We ran DFT (r2SCAN) on Li2CaMgCl6 (space group R3) and found that its total (electronic + ionic) dielectric constant is 9. We ran DFT (r2SCAN) on Ba2RuTlO6 (space group Fm-3m) (remark: not the ground state) and found that its lowest optical phonon frequency at Γ (imaginary shown as negative) is -103.7 cm⁻¹. We ran DFT (r2SCAN) on Li2LaScTe4 (space group P2/m) and found that its volume is 29 A^3/atom. We ran HISS on BaGeF4 (space group Amm2) and found that its calculated band gap Eg is 5.6 eV. When Sn2Ge3C (space group Imm2) is calculated with MS-PBEl, the ΔEf is 0.4 eV/atom. We ran DFT (r2SCAN) on CdZnSSe (space group Pmm2) (+1.2% biaxial strain in the (001) plane) and found that its calculated band gap Eg is 1.5 eV. Experimentally, Cd0.5Zn0.5S0.5Se0.5 (wurtzite, P63mc) has a band gap of 2.45 eV (film, 300 K, optical transmission). We ran PET-OMAD-S (machine-learned potential) on Mo4ZnGeC2 (space group P-6m2) and found that its elastic modulus C44 is 112.5 GPa, its isotropic Poisson ratio (VRH) is 0.302, its polycrystalline longitudinal elastic wave velocity vl is 5.869 km s⁻¹, its transverse elastic wave velocity in the polycrystal is 3.124 km s⁻¹ and its Debye temperature ΘD from the average sound velocity is 441.7 K. When Pd5In (space group P-62m) is calculated with optB88-vdW, the volume is 16 A^3/atom. We ran DFT (LDA) on W2GaC (space group R3m) (remark: doubtful: it includes the strain energy of another functional's geometry) and found that its ΔEf is 0.0 eV/atom. We ran r2SCAN+rVV10 on Sc3HfZr2Ru6 (space group Immm) and found that its volume is 17 A^3/atom. We ran DFT (r2SCAN) on Zr3B4 (space group Immm) (on the lattice of Nb3B4) (remark: without LO-TO splitting) and found that its maximum zone-center phonon frequency (no LO-TO splitting) is 848 cm⁻¹. When tetrarooseveltite (BiAsO4) (-0.5% biaxial strain in the (110) plane) is calculated with DFT (r2SCAN) (remark: without LO-TO splitting), the maximum zone-center phonon frequency (no LO-TO splitting) is 811 cm⁻¹. We ran r2SCAN+D3(BJ) on BaSrMgB2S6 (space group Cm) and found that its electron effective mass is 0.79 m_e. We ran DFT (r2SCAN) on WPtCd (space group P4/nmm) (-1.5% biaxial strain in the (001) plane) and found that its near-Fermi-level density of states (DOS, window half-width ≈ 0.2 eV) is 0.398 states/eV per atom, its strain energy per atom is 9.816 meV atom⁻¹ and its average in-plane stress (σxx + σyy)/2 (tensile > 0) is -6.202 GPa. When PbSiC3 (space group R-3m) is calculated with hybrid DFT (HSE06) (remark: doubtful: it includes the strain energy of another functional's geometry), the ΔEf is 1.1 eV/atom. We ran GFN1-xTB (tight binding) on 27R-SiC (-1.6% biaxial strain in the (0001) plane) and found that its calculated band gap Eg is 2.2 eV. In the lab, unstrained SiC (phase not stated) shows a band gap of 2.86 eV (298 K, one of two polymorphs). We ran DFT (r2SCAN) on β-HfMo2O8 (space group C2/c) (+1% biaxial strain in the (001) plane) and found that its unit cell dimension a is 11.57 Å, its cell parameter along the c axis is 7.447 Å, its theoretical density is 5.755 g/cm^3, its mean distance to the closest neighbouring atom is 1.828 Å, its min. Hf–1NN distance is 2.128 Å and its longest Hf–neighbour distance in the first coordination sphere is 2.321 Å. Measurements on HfMo2O8 (C2/c) find a = 11.414, b = 7.91, c = 7.439 Å (powder X-ray diffraction, on the paper's own axes). When CuMgPtSb (space group F-43m) is calculated with DFT (r2SCAN), the calculated band gap Eg is 0.0 eV. When InSbO3 (space group R3m) is calculated with DFT-PBEsol, the Debye temperature ΘD from the average sound velocity is 269.7 K. When HfMg5 (space group Cmmm) is calculated with DFT (r2SCAN), the lowest optical phonon frequency at Γ (imaginary shown as negative) is 150.0 cm⁻¹. When Mo4ZnC2P (space group P-6m2) (on the lattice of Nb4ZnC2P) is calculated with hybrid DFT (HSE06), the near-Fermi-level density of states (DOS, window half-width ≈ 0.2 eV) is 0.384 states/eV per atom. We ran r2SCAN+rVV10 on CdSnS2 (space group Amm2) (on the lattice of PbSnS2) (remark: without LO-TO splitting) and found that its maximum zone-center phonon frequency (no LO-TO splitting) is 247 cm⁻¹. We ran PET-MAD-S 1.6 (machine-learned potential) on SrAlPdGe2 (space group I-4m2) and found that its volume is 20 A^3/atom. We ran hybrid DFT (HSE06) on Mg5SSeTe3 (space group R3m) and found that its volume is 30 A^3/atom. When CuAl5 (space group C2/m) is calculated with DFT-PBEsol, the volume is 15 A^3/atom. When Rb2NbCl3F (space group Immm) is calculated with MACE-MPA-0 (machine-learned potential), the volume is 27 A^3/atom. When CsNaSe (space group P-6m2) is calculated with DFT (r2SCAN), the hole effective mass (harmonic mean over directions) is 0.820 m_e. We ran BEEF-vdW on Nb2Se (space group P4/nmm) and found that its near-Fermi-level density of states (DOS, window half-width ≈ 0.4 eV) is 0.617 states/eV per atom. When ScZrGa (space group P4/nmm) is calculated with DFT (r2SCAN), the ρ0 × λ (∥ c) is 51.20 10⁻¹⁶ Ω m². We ran DFT (r2SCAN) on rutile PbO2 (+1.2% biaxial strain in the (100) plane) and found that its strain energy per atom is 1.940 meV atom⁻¹ and its average in-plane stress (σxx + σyy)/2 (tensile > 0) is 1.857 GPa. When ZnSiO3 (space group R32) is calculated with PET-OMAD-S (machine-learned potential), the elastic modulus C44 is 85.69 GPa, the isotropic Poisson ratio (VRH) is 0.329, the polycrystalline longitudinal elastic wave velocity vl is 8.018 km s⁻¹, the transverse elastic wave velocity in the polycrystal is 4.045 km s⁻¹ and the Debye temperature ΘD from the average sound velocity is 651.5 K. When RhZnAl4 (space group I4_1/amd) is calculated with BEEF-vdW, the volume is 18 A^3/atom.